DFT results

With PET-OMat-S (machine-learned potential), we obtain for NbTaWMo [Cmm2] a B_0 of 224 GPa.

Calculations on hexagonal diamond Sn ((0001) in-plane biaxial strain of -1%) with MACE-MPA-0 (machine-learned potential) yield a lowest optical phonon frequency at Γ (imaginary shown as negative) of 34.93 1/cm.

With PET-OMat-S (machine-learned potential), we obtain for Zn4SSeTe2 [Cm] (-3% axial strain in the [010] direction) (remark: without LO-TO splitting) a highest phonon wavenumber at q = 0 (without LO–TO splitting) of 281 1/cm.

With r2SCAN+rVV10, we obtain for Mg2Rh [P-3m1] an atomic volume of 16 Å^3/atom.

Calculations on Y2ZnAl [P4/mmm] with r²SCAN yield a basal-plane resistivity scaling figure of merit (ρ_0λ) of 18.09 10⁻¹⁶ Ω m² and a ρλ product along [001] of 23.65 10⁻¹⁶ Ω m².

With r²SCAN, we obtain for AuCuHgSiS4 [I-4] an atomic volume of 20 Å^3/atom.

With r²SCAN, we obtain for Sn5MgS4Te2 [P3m1] (lattice fixed to that of Cd5MgS4Te2) a near-Fermi-level density of states (DOS, window half-width ≈ 0.4 eV) of 0.342 states/eV per atom.

With HSE06, we obtain for LaPdTe [P-6m2] a stiffness matrix element C13 of 49.75 GPa, a stiffness matrix element C33 of 98.19 GPa, a stiffness matrix element C44 of 46.13 GPa, a ν (Hill average) of 0.291, a polycrystalline longitudinal elastic wave velocity v_l of 4.103 km s⁻¹ and a polycrystalline shear wave velocity of 2.227 km s⁻¹.

Calculations on ThTlInF6 [P-6] ((0001) in-plane biaxial strain of +3%) with r²SCAN (remark: without LO-TO splitting) yield a highest phonon wavenumber at q = 0 (without LO–TO splitting) of 429 1/cm.

With r²SCAN, we obtain for Al4AsSbBi2 [P2/m] (at 2 GPa) (remark: without LO-TO splitting) a highest phonon wavenumber at q = 0 (without LO–TO splitting) of 285 1/cm.

Calculations on Sc2SbBi [P63/mmc] (+1.5% biaxial strain in the (0001) plane, other dimensions held) with LDA yield a near-Fermi-level density of states (DOS, window half-width ≈ 0.2 eV) of 0.241 states/eV per atom, a total energy per atom referenced to zero strain of 5.384 meV atom⁻¹ and an average of the two in-plane principal stresses (tension taken as positive) of 2.230 GPa.

With HSE06+D3(BJ), we obtain for MoWSeS3 [Cm] a MoWSe4–MoWS4 mixing energy (P-6m2 endmembers as reference) of 2.019 meV atom⁻¹.

With PET-OMAD-S (machine-learned potential), we obtain for SrCaCd2Sn2 [P3m1] an atomic volume of 27 Å^3/atom.

Calculations on ZnHgTe2 [P3m1] ((11-20) in-plane biaxial strain of +1.5%) with PBEsol (remark: without LO-TO splitting) yield a highest phonon wavenumber at q = 0 (without LO–TO splitting) of 175 1/cm.

Calculations on NaLi2Ag3C6 [R32] with r²SCAN yield an electron effective mass m* of 0.38 m0.

Calculations on HfTi2O [Cmmm] with OFR2 yield a near-Fermi-level density of states (DOS, window half-width ≈ 0.2 eV) of 0.489 states/eV per atom and a mean Fermi velocity ⟨v_F⟩ of 3.455 10⁵ m/s.

With PBEsol, we obtain for CsKNa2Te2 [P4mm] a lowest optical phonon frequency at Γ (imaginary shown as negative) of 50.18 1/cm, an average high-frequency dielectric constant of 4.438, an average lattice thermal conductivity at room temperature of 0.663 W/(m·K), a basal-plane (⊥ c) lattice thermal conductivity at room temperature of 0.782 W/(m·K), a c-axis component of the lattice thermal conductivity tensor at room temperature of 0.427 W/(m·K) and an average lattice thermal conductivity of the isotopically pure crystal at room temperature of 0.664 W/(m·K).

Calculations on Ni2AgCuIn2 [P3m1] (-2% biaxial strain in the (11-20) plane) with HSEsol yield a near-Fermi-level density of states (DOS, window half-width ≈ 0.2 eV) of 0.320 states/eV per atom and an average of the two in-plane principal stresses (tension taken as positive) of -4.425 GPa.

Experimentally, RuBr3 (BiI3-type honeycomb, R-3) has an ordered moment of 0.74 μB (for Ru, 3 K, neutron powder diffraction). Calculations on RuBr3 [C2/m] with BEEF-vdW yield a highest spin moment of any atom of 0.771 Bohr magnetons.

Calculations on BaMgN4 [C2] with PET-OMat-S (machine-learned potential) yield an atomic volume of 16 Å^3/atom.

With r²SCAN, we obtain for Mg4La2Zn3Hg [Amm2] (remark: doubtful: the cell and its end members may not have kept one structure) a Mg2LaZn2–Mg2LaHg2 mixing energy (I4/mmm endmembers as reference) of -0.928 meV atom⁻¹.

With PBEsol, we obtain for NaLa2InTe4 [P2/m] a formation energy of -1.2 eV/atom.

Calculations on In5NP2As2 [R3m] with MACE-MPA-0 (machine-learned potential) yield a G_VRH of 24.30 GPa, a Young's modulus (Voigt–Reuss–Hill average) of 64.89 GPa, a stiffness matrix element C11 of 102.1 GPa, a stiffness matrix element C12 of 50.09 GPa, a stiffness matrix element C13 of 41.61 GPa and a stiffness matrix element C33 of 120.5 GPa.

Calculations on B4AlSb3As2 [Imm2] with WC yield a near-Fermi-level density of states (DOS, window half-width ≈ 0.2 eV) of 0.070 states/eV per atom.

With PBEsol, we obtain for Sr2PdO4 [Cmmm] a direction-averaged hole mass m_h (harmonic mean) of 1.521 m0, a G_VRH of 46.54 GPa, a Young's modulus (Voigt–Reuss–Hill average) of 120.1 GPa, a ν (Hill average) of 0.290 and a polycrystalline longitudinal elastic wave velocity v_l of 5.614 km s⁻¹.

With r²SCAN, we obtain for IrPdGe [P-62m] a near-Fermi-level density of states (DOS, window half-width ≈ 0.2 eV) of 0.590 states/eV per atom.

In experiments on Ti3Al (P63/mmc), the band gap is 0 eV (metallic, no gap). Calculations on α2-Ti3Al with MS-PBEl yield a calculated band gap of 0.0 eV.

Calculations on NaSrTeI [R3m] with PBEsol yield a B_0 of 19 GPa.

Calculations on Hf4N3 [I4/mmm] (lattice fixed to that of Nb4N3) with r²SCAN yield a near-Fermi-level density of states (DOS, window half-width ≈ 0.2 eV) of 0.428 states/eV per atom.

With EAM (force field), we obtain for Ti5Ni3 [P4/mmm] an atomic volume of 15 Å^3/atom.

With PBEsol, we obtain for PdAl2 [Fm-3m] ([110]–[001] shear strain: +6.75%) a lowest optical phonon frequency at Γ (imaginary shown as negative) of 230.8 1/cm.

With TM, we obtain for CuAg2SnTe4 [I-42m] (remark: doubtful: it includes the strain energy of another functional's geometry) a formation energy of 0.0 eV/atom.